Computed values

[GGA-PBE] FeCoSi₄ (space group Imma, No. 74): calculated band-gap energy = 0.00 eV
[HSE03] Mg₃In₂O₅F₂ (space group I4/mmm, No. 139): calculated band-gap energy = 1.04 eV
[HSE06@PBE] NaLiBi₂O₆ (space group R3, No. 146): calculated band-gap energy = 1.58 eV
[HSE06@PBE] SiGe5N8 (space group Pm), +1.6% biaxial strain in the (001) plane: calculated band-gap energy = 3.77 eV
[GGA-PBE] ZrTiSn₂S₈, free-standing 2D crystal, both in-plane lattice constants changed by +3%: calculated band-gap energy = 0.35 eV
[GGA-PBEsol] TiTa₆ (space group R3̄, No. 148), (0001) biaxial strain, ε_∥ = +2.25%, ε_⊥ = 0: calculated band-gap energy = 0.00 eV
[r2SCAN+rVV10] germanium(II) oxide (GeO) (space group Cmce, No. 64): calculated band-gap energy = 2.13 eV
[r2SCAN+D4] ordered Cd₀.₅Zn₀.₅Se (space group P3m1, No. 156): calculated band-gap energy = 1.25 eV; vs expt.: Cd0.5Zn0.5Se (alloy, F-43m): band gap 2.1 eV (experimental value quoted from Adachi's 2009 compilation)